Simulation summary

DFT-r2SCAN gives alpha-Pt₂Si (+1% biaxial strain in the (001) plane) an average DOS within approximately ±0.2 eV of the Fermi level of 0.280 states/eV per atom, an average Fermi velocity of 9.481 10⁵ m/s, an energy relative to the unstrained structure of 2.869 meV atom⁻¹ and an average in-plane normal stress (+ tensile, − compressive) of 2.869 GPa.

DFT-r2SCAN gives C15 ZrV2 (Fd-3m) (-1.2% biaxial strain in the (001) plane) (remark: without LO-TO splitting) an ω_max(Γ) of 226 cm^-1.

DFT-r2SCAN gives In₃ScAl₂N₆ (C2, no. 5) a harmonic average of the effective mass of holes over crystal directions of 0.595 m0.

DFT-PBEsol predicts that Mo₃NbTi₂ (Cmmm, no. 65) (+2.4% biaxial strain in the (001) plane) has an average volume per atom of 16.0 Å³/atom.

DFT (LDA) gives PbGe₃ (C2/m, no. 12) (on the lattice of SnGe3) an average DOS within approximately ±0.2 eV of the Fermi level of 0.118 states/eV per atom.

PBE+D3(BJ) predicts that GaAsS₂Se₂ (P2/m, no. 10) has a formation energy of -0.19 eV atom⁻¹.

PBE+U+D3(BJ) predicts that NaCuH2O2 (C2) has an average electron effective mass of 0.89 m0.

DFT-r2SCAN gives ordered Zr₀.₂₅Ti₀.₇₅S₂ (C222, no. 21) (-1% biaxial strain in the (001) plane) a maximum first-shell Zr–neighbour separation r_max of 2.520 Å and a strain perpendicular to the (001) plane of 0.735 %.

DFT-PBE predicts that VNbN₂ (P6̄, no. 174) (-3% biaxial strain in the (0001) plane) has a computed electronic band gap of 0.00 eV.

PET-MAD-S 1.6 (machine-learned potential) gives TaSrNO₂ (Ama2, no. 40) an average volume per atom of 13.1 Å³/atom.

SevenNet-l3i5 (machine-learned potential) gives bcc Cu a ΔE vs. FCC of 26.60 meV atom⁻¹.

DFT-PBE predicts that CeSi (Pnma, no. 62) (-1% uniaxial strain along [010]) has a net magnetization of 0.41 μB per atom. Experimentally, unstrained CeSi (orthorhombic FeB-type, Pnma) has a saturation moment per atom of 0.875 μB (single crystal).

WC predicts that NiIrRu₂ (P3m1, no. 156) has a formation energy of 0.03 eV atom⁻¹.

PET-OMat-S (machine-learned potential) gives Fe2CoNi (Cmcm) an average volume per atom of 11.4 Å³/atom.

DFT-PBEsol gives AuZn3 (Pm-3m) a ρ_calc of 11.19 g/cm³, an average nearest-neighbour interatomic distance of 2.742 Å, a cell parameter a of 3.878 Å and a mean distance between the zinc site and the 12 closest atoms of 2.742 Å.

optB86b-vdW gives VMo₃S₅Se₃ (P3m1, no. 156) a net magnetization of 0.06 μB per atom.

DFT-PBE predicts that Hf₃Si₃N₈ (R3, no. 146) (on the lattice of Ge3Si3N8) has a computed E_g^dir of 2.649 eV.

DFT-PBEsol gives ordered Ge₀.₂₅Si₀.₇₅O₂ (P2/m, no. 10) (-2% biaxial strain in the (010) plane) a maximum first-shell Ge–neighbour separation r_max of 1.878 Å and a strain perpendicular to the (010) plane of 1.187 %.

DFT-r2SCAN gives PbSnCa₄O₈ (P2/m, no. 10) (-1% biaxial strain in the (100) plane) an average electron effective mass of 0.45 m0.

DFT-PBEsol gives Si4GeSn3 (P2) (+0.75% shear strain between [001] and [010]) an average nearest-neighbour interatomic distance of 2.478 Å, a distance from silicon to the closest atom in its first coordination shell of 2.406 Å and a maximum first-shell Si–neighbour separation r_max of 2.595 Å.

PBE+D3(BJ) predicts that ordered MoVS₃.₅Se₀.₅ (Pm, no. 6) has a cell parameter a of 5.472 Å, a unit-cell parameter b of 3.161 Å, a lattice parameter c of 11.90 Å, a ρ_calc of 4.819 g/cm³, an average nearest-neighbour interatomic distance of 2.379 Å and a β (conventional cell) of 90.02 deg.

CHGNet 0.3.0 (machine-learned potential) predicts that AuK₅As₂ (P6₃/mmc, no. 194) (+0.8% biaxial strain in the (10-10) plane) has an energy relative to the unstrained structure of 0.296 meV atom⁻¹ and an average in-plane normal stress (+ tensile, − compressive) of 0.174 GPa.

DFT-PBEsol predicts that ordered Ca₀.₅Sr₀.₅TiO₃ (Fm3̄m, no. 225) has a minimum optical phonon frequency ω_min at the Γ point (imaginary modes negative) of -166.0 cm^-1.

WC gives In2ClBr (R-3m) a minimum optical phonon frequency ω_min at the Γ point (imaginary modes negative) of 45.63 cm^-1.